First-principles data

When Th5Sn3 (space group No. 193) is calculated with PBEsol, the Voigt–Reuss–Hill shear modulus is 36.66 GPa, the Young's modulus (Voigt–Reuss–Hill average) is 94.91 GPa, the elastic stiffness constant C11 is 142.9 GPa, the elastic stiffness constant C12 is 71.77 GPa, the elastic stiffness constant C13 is 35.16 GPa and the elastic stiffness constant C33 is 130.0 GPa.

When Sn3CuO4 (space group No. 99) is calculated with PBE+D3(BJ), the atomic volume is 16.4 Å³/atom.

When barium rhenium hydride (BaReH9) (space group No. 194) is calculated with HSE06@PBE, the calculated E_g (direct) is 4.959 eV.

We ran PBEsol on Ga5InN6 (space group No. 156) and found that its hole conductivity effective mass (directional harmonic mean) is 0.457 m_e.

We ran LDA on Ge3SiO8 (space group No. 71) and found that its atomic volume is 8.8 Å³/atom.

We ran r2SCAN on CoPdNi2Si8 (space group No. 8) (biaxially strained by +1.6% in the (010) plane) and found that its atomic volume is 13.7 Å³/atom.

When LiSc (space group P4mm) is calculated with LDA, the density of states within about 0.2 eV of the Fermi energy is 1.204 states/eV per atom.

When GaAlO3 (space group No. 146) is calculated with r2SCAN+D4 (remark: doubtful: it includes the strain energy of another functional's geometry), the formation energy is -2.78 eV/atom.

When TaAs (space group I41md) (+1% biaxial strain in the (001) plane, other dimensions held) is calculated with MACE-MPA-0 (machine-learned potential), the E_strained − E_unstrained is 5.561 meV atom⁻¹ and the mean in-plane stress (negative in compression) is 4.991 GPa.

When dimercury oxide (Hg2O) (space group No. 224) is calculated with r2SCAN, the atomic volume is 23.4 Å³/atom.

When AuSbAsCl (space group No. 160) is calculated with PBE, the density of states within about 0.2 eV of the Fermi energy is 0.713 states/eV per atom and the Fermi velocity averaged over the Fermi surface is 4.478 10⁵ m/s.

We ran PBEsol on Pt8Ge3Si5 (space group No. 6) (biaxially strained by +1% in the (001) plane) and found that its maximum first-shell Ge–neighbour separation r_max is 2.971 Å and its strain along the (001) plane normal is -1.032 %.

We ran PW91 on ScGaN2 (space group No. 156) and found that its calculated energy band gap is 2.25 eV.

We ran LDA on wurtzite AlP (space group P63mc) (-3.6% biaxial strain in the (11-20) plane) and found that its frequency of the lowest Γ-point optical mode (negative values denote imaginary frequencies) is 86.59 cm^-1.

We ran PBEsol on Ge7Si (space group P3m1) and found that its atomic volume is 22.4 Å³/atom.

When Ba3NP (space group Pm-3m) (on the lattice of Sr3NP) is calculated with PBEsol, the polycrystalline longitudinal sound velocity is 4.631 km/s, the transverse wave speed c_T in a polycrystalline solid is 2.211 km/s and the θ_D^el is 252.5 K.

When rutile titanium(IV) oxide (+2.25% biaxial strain parallel to (001), zero out-of-plane strain) is calculated with GFN1-xTB (tight binding), the E_strained − E_unstrained is 7.962 meV atom⁻¹ and the mean in-plane stress (negative in compression) is 5.710 GPa.

We ran PBE+U on NiInF5 (space group Cmcm) and found that its atomic volume is 14.9 Å³/atom.

We ran MACE-MPA-0+D3(BJ) (machine-learned potential) on InGa4P3As2 (space group No. 160) (biaxially strained by +2% in the (10-10) plane) and found that its E_strained − E_unstrained is 7.663 meV atom⁻¹ and its mean in-plane stress (negative in compression) is 2.690 GPa.

When CdMn3Te4 (space group No. 164) is calculated with optB86b-vdW, the net magnetization is 0.61 μB per atom.

When MnNiCl2I2 (space group No. 8) (uniaxial [001] strain of +2.4%) is calculated with rev-vdW-DF2, the maximum first-shell Mn–neighbour separation r_max is 2.529 Å and the mean strain normal to the load axis is -0.621 %.

As measured, unstrained RbI (Fm-3m) has a volume of 49.21 Å³/atom (diffraction). We ran PBE on CsCl-type rubidium iodide (space group No. 221) (biaxially strained by +1% in the (001) plane) and found that its atomic volume is 46.1 Å³/atom.

Experimentally, unstrained NaBr (Fm-3m) has a density of 3.2 g/cm³ (single crystal, 293 K). When rock-salt NaBr (space group Fm-3m) (+1.2% biaxial strain in the (001) plane) is calculated with PBE, the ρ_calc is 3.073 g/cm^3, the average nearest-neighbor distance ⟨d_NN⟩ is 2.994 Å, the shortest bond length from Na to its first coordination sphere is 2.994 Å, the maximum first-shell Na–neighbour separation r_max is 3.047 Å and the strain along the (001) plane normal is -0.567 %.

When a sheet of Bi2Te3 (+2% biaxial strain in its plane) is calculated with PBE (remark: without LO-TO splitting), the highest phonon wavenumber at q = 0 (without LO–TO splitting) is 134 cm^-1.

We ran SCAN on Hf2TiVN4 (space group No. 65) (biaxially strained by -1% in the (001) plane) (remark: doubtful) and found that its density of states within about 0.2 eV of the Fermi energy is 0.248 states/eV per atom, its near-E_F spin polarization is -57.76 %, its largest on-site spin moment is 2.070 μB, its E_strained − E_unstrained is 4.027 meV atom⁻¹ and its mean in-plane stress (negative in compression) is -5.974 GPa.

We ran BLYP on PdCoSi4 (space group No. 123) and found that its density of states within about 0.2 eV of the Fermi energy is 0.211 states/eV per atom.

When a nanosheet of InGaSeTe (both in-plane lattice constants changed by -1.2%) is calculated with PBEsol, the hole conductivity effective mass (directional harmonic mean) is 0.190 m_e, the E_strained − E_unstrained is 2.190 meV atom⁻¹ and the mean in-plane stress (σ_xx + σ_yy)/2 (negative in compression) is -0.827 N/m.

In experiments on YTaO4 (phase not stated), the density is 7.5 g/cm³ (Nb-activated phosphor). When yttrium orthotantalate (YTaO4) (space group No. 115) is calculated with PBE, the a-axis lattice constant is 3.585 Å, the cell parameter along the c axis is 5.435 Å, the ρ_calc is 7.938 g/cm^3 and the average nearest-neighbor distance ⟨d_NN⟩ is 2.100 Å.

We ran PBEsol on CsRbCa2I6 (space group No. 123) (keeping the CsRbPb2I6 lattice) and found that its average nearest-neighbor distance ⟨d_NN⟩ is 3.385 Å and its Ca-site bond length averaged over the 6 nearest neighbours is 3.128 Å.

When SiSn (space group No. 24) is calculated with r2SCAN, the incompressibility is 64 GPa.

When W2Mo2S7Se (space group Pm) is calculated with HSE06@PBE, the calculated E_g (direct) is 1.827 eV.

When O3-NaScO2 (uniaxial [0001] strain of +1.2%) is calculated with PBE (remark: without LO-TO splitting), the highest phonon wavenumber at q = 0 (without LO–TO splitting) is 514 cm^-1.